First-principles data

PBE+U predicts that MnCrCd₂O₅ [Ima2, no. 46] has a maximum atom-resolved spin moment of 4.150 Bohr magnetons.

r2SCAN meta-GGA gives FeAu₂ScO₄ [C2/m, no. 12] (under biaxial strain of -1% in the (001) plane) a maximum atom-resolved spin moment of 4.050 Bohr magnetons, a strain energy per atom of 2.166 meV atom⁻¹ and a direction-averaged in-plane stress σip (positive for tension) of -2.402 GPa.

GGA-PBEsol gives MnHfSr₂O₆ [P4/mmm, no. 123] (+4.5% uniaxial strain parallel to [100]) (remark: not the ground state) a maximum atom-resolved spin moment of 2.734 Bohr magnetons, a strain energy per atom of 20.52 meV atom⁻¹ and an applied uniaxial stress (σ > 0 for tension) of 11.14 GPa.

rSCAN predicts that IrCo [P63/mmc] (+3.6% biaxial strain in the (0001) plane) (remark: not the ground state) has a maximum atom-resolved spin moment of 2.236 Bohr magnetons.

r2SCAN meta-GGA predicts that NiRhRu [P3m1, no. 156] (remark: doubtful) has a maximum atom-resolved spin moment of 0.627 Bohr magnetons.

PBE+D3(BJ) predicts that ReTi₃S₈ [P6̄m2, no. 187] (with the lattice vectors of Mo₃ReS₈) has a maximum atom-resolved spin moment of 0.139 Bohr magnetons.

PBE+U predicts that Ti₃NiTlO₈ [Cm, no. 8] has a maximum atom-resolved spin moment of 1.760 Bohr magnetons.

revPBE gives PdIrFe₂ [P4/mmm, no. 123] a maximum atom-resolved spin moment of 2.934 Bohr magnetons.

GGA-PBE predicts that Li2MnCl4 [Fmmm] (+3% biaxial strain in the (001) plane) has a maximum atom-resolved spin moment of 4.398 Bohr magnetons, a strain energy per atom of 5.109 meV atom⁻¹ and a direction-averaged in-plane stress σip (positive for tension) of 1.360 GPa.

When CrScO3 (Pnma) is measured, the ordered moment is 2.7 μB (for Cr, 1.5 K, neutron powder diffraction). GGA-PBE predicts that CrScO₃ [R3c, no. 161] (ferromagnetic (101̄0) planes stacked antiferromagnetically) has a maximum atom-resolved spin moment of 2.684 Bohr magnetons and an energy relative to the FM-initialized state of -8.39 meV per Cr atom.

In experiments on unstrained CoF2 (P42/mnm), the ordered moment is 2.57 μB (for Co, at a low temperature). r2SCAN+rVV10 gives CoF2 [P42/mnm] (+1.6% biaxial strain in the (001) plane, other dimensions held) a maximum atom-resolved spin moment of 2.627 Bohr magnetons, a strain energy per atom of 4.363 meV atom⁻¹ and a direction-averaged in-plane stress σip (positive for tension) of 3.670 GPa.

Measurements on MnS2 (pyrite, Pa-3) find an ordered moment of 5 μB (for Mn). r2SCAN meta-GGA predicts that MnS2 [Pnnm] (remark: not the ground state) has a maximum atom-resolved spin moment of 1.164 Bohr magnetons.